First-principles data

GGA-PBEsol run on MgPtGa [P-6m2] finished: computed band gap = 0.00 eV
N12 run on Sr6SnO8 [No. 225] finished: conduction-band effective mass = 0.41 m_0
r²SCAN run on Pt3In2 [P63/mmc], +5.4% shear strain between [0001] and [11-20] finished: average distance from each atom to its closest neighbor = 2.721 Å, shortest Pt nearest-neighbour distance = 2.685 Å, largest Pt–ligand distance in the first coordination shell = 3.053 Å
GGA-PBEsol run on Mo4CoRh [No. 216], constrained to the Cr4CoRh lattice finished: average DOS within approximately ±0.2 eV of the Fermi level = 0.655 states/eV per atom, Voigt–Reuss–Hill shear modulus = 178.6 GPa, E_Hill = 490.8 GPa, elastic stiffness c11 = 880.8 GPa, elastic stiffness c12 = 536.9 GPa, elastic stiffness c44 = 183.1 GPa
GGA-PBEsol run on ordered Zr0.5Ti0.5O2 [No. 13] finished: conduction-band effective mass = 1.84 m_0
AM05 run on NaYSSe [No. 160], +4.5% shear, axes [0001] and [1-100] finished: E_onset (α = 10 μm⁻¹) = 2.842 eV, reflectance (589 nm) = 22.98 %, n at 589 nm = 2.841, imaginary refractive index (589 nm) = 0.000, n at 193 nm = 2.243, imaginary refractive index (193 nm) = 2.023
GGA-PBEsol run on AlMoN2 [No. 164] finished: average DOS within approximately ±0.2 eV of the Fermi level = 0.283 states/eV per atom, mean carrier speed at the Fermi energy = 6.294 10⁵ m/s
r²SCAN run on Cd6ZnS2Se5 [No. 160] finished: conduction-band effective mass = 0.11 m_0
PET-OMAD-S (machine-learned potential) run on Zr2N2Te [No. 194] finished: incompressibility = 137 GPa
PET-OMat-S (machine-learned potential) run on MgTaPtAu [I-4m2] finished: incompressibility = 125 GPa
LDA run on cubic Laves phase ScCo2 (remark: doubtful) finished: E_form = -0.46 eV atom⁻¹ [measured: formation enthalpy = -97.5 kJ/mol, or -0.337 eV per atom (give or take 0.022, by direct synthesis calorimetry)]
r²SCAN run on MnGa4 [Im-3m], +3% shear strain between [110] and [001] (remark: not the ground state) finished: average DOS within approximately ±0.2 eV of the Fermi level = 0.283 states/eV per atom, spin polarization near E_F = 68.29 %, largest atomic spin magnetic moment = 1.142 Bohr magnetons, strain energy = 3.434 meV per atom, shear stress component = 2.165 GPa [measured: MnGa4 (Im-3m): ordered moment = 0.8 μB (for Mn, at 1.5 K, by neutron powder diffraction, on a polycrystal)]
PBEsol+SOC run on Hf4BP3 [No. 221], P = 4.5 GPa finished: average DOS within approximately ±0.2 eV of the Fermi level = 0.362 states/eV per atom
GGA-PBEsol run on Mn3Si [No. 194], parallel spin configuration finished: average DOS within approximately ±0.2 eV of the Fermi level = 1.394 states/eV per atom, spin polarization near E_F = 43.29 %, largest atomic spin magnetic moment = 1.249 Bohr magnetons [measured: Mn3Si (Fm-3m): ordered moment = 0.19 μB (single crystal, for Mn, single-crystal neutron diffraction)]
r²SCAN run on HfSiO4 [Cmmm], +1.2% biaxial strain in the (010) plane finished: computed minimum vertical band gap = 2.397 eV
r2SCAN+SOC run on M-Nb2O5 [No. 139], -1% uniaxial deformation along [110] finished: cell volume per atom = 14.1 Å³ per atom [measured: unstrained Nb2O5 (I4/mmm): volume = 14.29 Å³/atom (diffraction)]
optB86b-vdW run on ZrCuSi [No. 194] finished: average DOS within approximately ±0.2 eV of the Fermi level = 0.485 states/eV per atom
r2SCAN+D3(BJ) run on C16H4Cl4As4 [P-1] finished: volumetric mass density = 2.474 g cm⁻³, average distance from each atom to its closest neighbor = 1.418 Å, unit-cell parameter a = 5.235 Å, b-axis length = 8.439 Å, lattice parameter c = 9.753 Å, mean distance d_avg of the 2 nearest atoms from the As site = 1.899 Å
WC run on Nb2TaC2 [C2/c] (remark: doubtful: it includes the strain energy of another functional's geometry) finished: E_form = -0.67 eV atom⁻¹
HISS run on CBrN [I4mm], at 4 GPa finished: computed band gap = 5.88 eV
r²SCAN run on Zr2TiWSi4 [No. 6], +2.25% equibiaxial strain in (001) finished: cell volume per atom = 16.3 Å³ per atom
GGA-PBEsol run on CrGa [P4/nmm] finished: E_form = 0.00 eV atom⁻¹
PET-OMat-S (machine-learned potential) run on Hf3Ta2AlC2 [No. 156] (remark: without LO-TO splitting) finished: top zone-centre optical mode = 609 cm^-1
HSE run on Sr2BiSbO6 [No. 148], P = 4 GPa finished: computed minimum vertical band gap = 4.183 eV, hole effective mass m_h* harmonically averaged over directions = 0.914 m_0